Simulation summary

1. Cu2HfI6 (P21/c), (101) surface: r²SCAN+rVV10 (remark: perhaps lowered by a distortion) surface energy σ 0.2 J/m²
2. Rb2Ba3Ag18 (R-3m): r²SCAN+rVV10 weighted surface energy of the Wulff shape 0.34 J/m², dominant facet family's share of the equilibrium crystal shape (ECS) area 69 %, ECS flatness 4.09, elongation of the Wulff shape 1, particle sphericity from the Wulff construction 0.66, 5 nm particle formation energy 0.019 eV atom⁻¹
3. BeZnCuSi<sub>4</sub>BN<sub>8</sub> (Pmn2<sub>1</sub>, No. 31): HSE enthalpy of formation -0.9 eV atom⁻¹
4. Cs24Th11PoSe36 (Cm): HSEsol theoretical density 5.50 g/cm3, energy relative to competing phases 5 meV per atom
5. TiSi<sub>4</sub>O<sub>10</sub> (I-4, No. 82): HSE calculated minimum direct band gap 6.40 eV, theoretical density 2.08 g/cm3, energy relative to competing phases 18 meV per atom
6. ErMn2Si2 (I4/mmm): r²SCAN bulk modulus B<sub>0</sub> 133 GPa
7. rock-salt lanthanum monoxide, (311)-oriented surface: r²SCAN+rVV10 work function φ 2.5 eV
8. Al<sub>2</sub>Y<sub>4</sub>C<sub>5</sub> (P2/m, No. 10), He in an interstitial position: r²SCAN change in total magnetic moment of the cell on adding one He atom 0.00 μ_B
9. AuNa<sub>2</sub>As (Cmcm, No. 63): r²SCAN+rVV10 atomic volume 22 Å³ per atom
10. SrBe3O4 (P-62c), neutral O vacancy: r²SCAN with the RPA's correction vacancy formation energy for the most electronegative species with RPA correction 7.35 eV
11. Be3W3H16C4O12 (P-43n): r²SCAN+rVV10 net spin moment 0.0 μB/atom
12. rock-salt CaS (Fm-3m), carriers: holes: HSE06 with spin-orbit coupling where it matters, averaged at 300 K, over all directions average effective mass of holes with the HSE06 hybrid functional 0.85 m_e
13. TaZr<sub>2</sub>LiC<sub>2</sub>S<sub>2</sub> (R-3m, No. 166): r²SCAN atomic volume 14 Å³ per atom
14. K5La4HO8 (P-1), site: La1: PBEsol ΔSCF, scaled to measurement predicted lowest Ce³⁺ 4f → 5d excitation energy 1.60 eV
15. Co<sub>15</sub>Ti<sub>8</sub>Si<sub>8</sub> (F-43m, No. 216), (111)-oriented surface: r²SCAN surface energy σ 2.5 J/m²
16. Cs3Bi2Ta3O12 (C2/m): r²SCAN enthalpy of formation -2.4 eV atom⁻¹
17. Ac<sub>5</sub>Nd<sub>3</sub>O<sub>12</sub> (P3m1, No. 156): r²SCAN atomic volume 17 Å³ per atom
18. chalcopyrite copper aluminum diselenide (I-42d, No. 122): r²SCAN+rVV10 calculated band gap 1.5 eV; vs experiment: band gap = 2.67 eV (295 K)
19. K3B9C19N4 (R3m): r²SCAN theoretical density 1.91 g/cm3, energy relative to competing phases 67 meV per atom, atomization energy per atom 6.71 eV atom⁻¹, D(E<sub>F</sub>) 0.16 per eV per atom
20. Cd3Sn2TeI4Br4 (P-3m1), interstitial H: the study of a defect (r²SCAN+rVV10, against HSE06's band edges) E<sub>form</sub> (mid-gap Fermi level, growth conditions favoring the defect) 1.34 eV
21. MoGeSi (Cmcm, No. 63): r²SCAN net spin moment 0.0 μB/atom
22. Sr<sub>5</sub>CuO<sub>9</sub> (P2/c, No. 13): r²SCAN+U+rVV10 largest atom-resolved magnetic moment 0.52 μ_B, J<sub>s</sub> 0.00 T, energy gain of the FM state over the most stable alternative spin configuration -170 meV per magnetic atom
23. Sr<sub>21</sub>Ba<sub>6</sub>O<sub>26</sub> (Fm-3m, No. 225): r²SCAN (remark: the magnetic order is undecided) net spin moment 0.0 μB/atom
24. bismuth scandate (C2/c, No. 15), (111)-oriented surface: r²SCAN surface energy σ 0.8 J/m²